Calculated properties

Compound & Space group & Case & Method & Remark & Result & observed \\
\hline
alpha-Ti₃C₂Si & - & +3% (101̄0) biaxial strain & r2SCAN & - & electronic density of states near the Fermi level (within about 0.4 eV) 0.322 states/eV per atom; elastic strain energy 27.35 meV/atom; direction-averaged in-plane stress σ_ip (positive for tension) 11.46 GPa & - \\
Zr₄ZnCdC & No. 2 & - & SOGGA & doubtful: it includes the strain energy of another functional's geometry & formation enthalpy -0.39 eV per atom & - \\
Sc₃Se₂S₂ & No. 12 & - & PBEsol & - & V/N 21.5 Å^3/atom & - \\
graphite (C) & P63/mmc & +1.5% uniaxial strain along [1-100], other dimensions held & SCC-DFTB+LJ (tight binding) & - & theoretical E_gap 0.00 eV & unstrained C (graphite, P63/mmc): band gap = 0.0 eV (0 K) \\
AuBi & No. 194 & - & r2SCAN+SOC & - & formation enthalpy 0.03 eV per atom & - \\
Fe₂CoPd₉ & No. 123 & - & BEEF-vdW & - & net magnetic moment μ 0.96 μ_B/atom & - \\
TaW5Ti & Fmm2 & - & r2SCAN+rVV10 & - & electronic density of states near the Fermi level (within about 0.2 eV) 0.591 states/eV per atom & - \\
Zr₂Hf₂S₇Se & No. 8 & - & SG4 & - & V/N 22.6 Å^3/atom & - \\
InAl₂NP₂ & No. 156 & - & PBEsol & - & V/N 18.4 Å^3/atom & - \\
Pb₂SnO₄ & No. 139 & - & r2SCAN & - & V/N 15.2 Å^3/atom & - \\
Sr₂PtHg & No. 160 & - & optB86b-vdW & doubtful: it includes the strain energy of another functional's geometry & formation enthalpy -0.50 eV per atom & - \\
C14H14N4O6 & P-1 & at 3 GPa & r2SCAN+D3(BJ) & - & V/N 7.8 Å^3/atom & C14H14N4O6 (P-1) at ambient pressure: volume = 9.12 Å³/atom (100 K, diffraction) \\
Hf₂Ti₂In₂AlGa & No. 25 & - & PBEsol & - & electronic density of states near the Fermi level (within about 0.4 eV) 0.735 states/eV per atom & - \\
Hf₂V₃Fe & No. 166 & - & BEEF-vdW & - & electronic density of states near the Fermi level (within about 0.2 eV) 0.977 states/eV per atom & - \\
GaAlSe3 & Cmc21 & +2% uniaxial strain along [001], other dimensions held & BEEF-vdW & doubtful: it relaxed to a cell whose proportions differ from the given one's by over 8% & electron band mass 0.20 m₀ & - \\
Ca3NbN3 & Cmcm & - & PET-OMat-S (machine-learned potential) & without LO-TO splitting & ω_max(Γ) 747 cm⁻¹ & - \\
rock salt TiN & - & - & LDA & - & electronic density of states near the Fermi level (within about 0.2 eV) 0.391 states/eV per atom; Fermi-surface average of v_F 7.457 10⁵ m/s & - \\
TeSe₃O₈ & No. 6 & - & HSE06+D3(BJ) & - & theoretical smallest direct gap 4.810 eV; median optical excitation energy 8.130 eV & - \\
LaYMn₄Si₄ & No. 65 & - & PBEsol & - & V/N 15.8 Å^3/atom & - \\
andalusite (Al₂SiO₅) & - & +5.4% shear deformation between [100] and [001] & r2SCAN & - & theoretical E_gap 5.63 eV & unstrained Al2SiO5 (andalusite, Pnnm): band gap = 9.2 eV (300 K, normal-incidence specular reflectance) \\
RbBeSb & No. 194 & - & PBEsol & - & theoretical smallest direct gap 0.818 eV & - \\
trirutile-type MnSb₂O₆ & - & - & TM & not the ground state & net magnetic moment μ 0.54 μ_B/atom & MnSb2O6 (trigonal chiral layered, P321): saturation moment per atom = 0.5444 μB (powder, in a saturating field, 2.4 K, pulsed-field magnetisation) \\
CaPbTeO₆ & No. 149 & - & r2SCAN+D3(BJ) & - & hole effective mass m_h* harmonically averaged over directions 4.157 m₀ & - \\
KAuCl₄ & No. 15 & - & r2SCAN & doubtful: the result may have an error that comes from the set-up or the analysis & electron band mass 6.52 m₀ & - \\
FePt₃Ni₁₂ & No. 123 & - & r2SCAN & - & lattice parameter a 3.602 angstrom; unit-cell parameter c 14.34 angstrom; theoretical density 12.01 g cm⁻³; average nearest-neighbor distance 2.517 angstrom; shortest center-to-vertex distance in the Pt coordination polyhedron 2.547 angstrom; maximum first-shell bond length around platinum 2.583 angstrom & - \\
Zr₅Al₂Ge₃ & No. 166 & - & HSE06 & - & formation enthalpy -0.53 eV per atom & - \\
Cu₄SnGeTe₆ & No. 8 & uniaxially strained by -0.5% along [010] & PBEsol & - & V/N 27.1 Å^3/atom & - \\
NbPt3 & P21/m & - & SG4 & - & electronic density of states near the Fermi level (within about 0.4 eV) 0.520 states/eV per atom & - \\
CrCo4Ga3 & Pmmm & - & PBEsol+DMFT & - & maximum long-time d-shell magnetic moment in the paramagnetic phase 2.784 Bohr magnetons; highest instantaneous on-site magnetic moment of the d electrons 3.215 Bohr magnetons & - \\
Au₇AgPdSn₃ & No. 44 & - & LAK & - & electronic density of states near the Fermi level (within about 0.4 eV) 0.266 states/eV per atom & - \\
MgCd₃SeTe₃ & No. 38 & - & PBEsol & - & electron band mass 0.07 m₀ & - \\
Lu₃O & No. 167 & lattice parameters set to Y₃O values & r2SCAN & - & electronic density of states near the Fermi level (within about 0.2 eV) 1.024 states/eV per atom & - \\